We ran DFT-r2SCAN on the (013) surface of CoNi₂ (Immm) and found that its specific surface energy is 2.3 J/m2.
When V12Al3C8 (P63/mcm) is calculated with DFT-r2SCAN, the crystallographic density D_x is 5.28 g cm⁻³, the E_hull (compound itself excluded from the hull) is -12 meV atom⁻¹, the cohesion energy is 6.19 eV atom⁻¹ and the density of states at the Fermi level is 0.45 per eV per atom.
We ran r²SCAN+rVV10 on Ag₂CdGeTe₃Se (Cm) and found that its computed band gap is 0.2 eV.
We ran DFT-PBEsol on Mg₁₂Hf₁₁CrB₄₇C (Cm) and found that its mean atomic volume is 10 Å³/atom.
When Li₇MgSi₈O₇N₉ (P1) is calculated with r²SCAN+rVV10, the shear modulus is 91 GPa and the Young's modulus E is 218 GPa.
We ran HSE06, as a correction to r²SCAN+rVV10 on the (010) surface of Zn₄Ga₇O₄N₇HF (Pmn2₁) and found that its ionization potential from the HSE06 hybrid functional is 8.03 eV and its electron affinity χ of the lowest-energy surface calculated with HSE06 is 5.57 eV.
When the (111) surface of Zr₂Ni₂H₅ (Amm2) (spin-restricted) is calculated with DFT-r2SCAN, the specific surface energy is 1.5 J/m2.
Measurements on Cu2O (Pn-3m) find a volume of 12.96 Å³/atom (diffraction). We ran r²SCAN+U+rVV10 on Cu₂O (Ima2) and found that its mean atomic volume is 13 Å³/atom.